Computed values

When monoclinic GeSi₂N₄ [P2₁/m] is calculated with HSE06 hybrid DFT, the calculated widest gap near the Fermi level is 5.496 eV and the calculated gap between filled and empty levels is 5.496 eV. We ran HSE06 hybrid DFT on the neutral Zn vacancy (site 3 of 3) in monoclinic Zn₂MgO₃ [P2/m] (periodic cell with 48 atoms) and found that its calculated widest gap near the Fermi level is 2.755 eV, its calculated gap between filled and empty levels is 0.000 eV and its largest spin moment on one atom is 0.126 μB. Experiment gives Zn2MgO3 (alloy, P63mc) a band gap of 3.99 eV (film, optical transmission). When N incorporated on the C sublattice (site 2 of 5) in rhombohedral SnSi₄C₅ [R3m] (1 of 15 replaced) is calculated with DFT (PBE), the calculated widest gap near the Fermi level is 1.061 eV and the calculated gap between filled and empty levels is 0.000 eV. We ran DFT-LDA on trigonal AlGaInN₃ [P3m1] and found that its calculated widest gap near the Fermi level is 0.657 eV and its calculated gap between filled and empty levels is 0.657 eV. We ran mBJ on defect chalcopyrite Ga₂CdS₄ [I-4] and found that its calculated widest gap near the Fermi level is 3.458 eV and its calculated gap between filled and empty levels is 3.458 eV. Experimentally, it has a band gap of 3.44 eV (single crystal, photoelectric measurements). We ran DFT (PBEsol) on Cd2Zn4Se3Te3 [P3m1] and found that its calculated widest gap near the Fermi level is 0.465 eV and its calculated gap between filled and empty levels is 0.465 eV. When neutral Ca on the Mg site in monoclinic MgCaO₄ [P2₁/c] (periodic cell with 24 atoms) is calculated with HSE06@PBE, the calculated widest gap near the Fermi level is 5.654 eV and the calculated gap between filled and empty levels is 5.654 eV. We ran r2SCAN meta-GGA on a neutral O vacancy (site 3 of 4) in Ga2Al2SnO8 [C2/m] (39-atom cell) and found that its calculated widest gap near the Fermi level is 2.384 eV and its calculated gap between filled and empty levels is 2.384 eV. We ran HSE06 hybrid DFT on Nb incorporated on the Ta sublattice (site 1 of 2) in monoclinic Ta₂ScLuO₈ [P2] (1 of 4 replaced) and found that its calculated widest gap near the Fermi level is 5.275 eV and its calculated gap between filled and empty levels is 5.275 eV. When monoclinic Sn₃Ge₂SiN₈ [Pm] is calculated with r2SCAN0, the calculated widest gap near the Fermi level is 3.421 eV and the calculated gap between filled and empty levels is 3.421 eV. When Pb incorporated on the Ga sublattice in trigonal GaScYN₃ [P3m1] (1 of 4 replaced) is calculated with DFT (PBEsol), the calculated widest gap near the Fermi level is 0.763 eV and the calculated gap between filled and empty levels is 0.000 eV. When Mo incorporated on the Si sublattice (site 2 of 5) in trigonal SiC [P3m1] (1 of 20 replaced) is calculated with r2SCAN0 (remark: doubtful: differences from other cells or methods may come from unequal k-meshes, smearings or other settings), the calculated widest gap near the Fermi level is 1.942 eV, the calculated gap between filled and empty levels is 1.942 eV, the net spin moment of the cell is 2 μB and the largest spin moment on one atom is 1.592 μB. Measurements on undoped SiC (α, P63mc) find a band gap of 3.0 eV (300 K).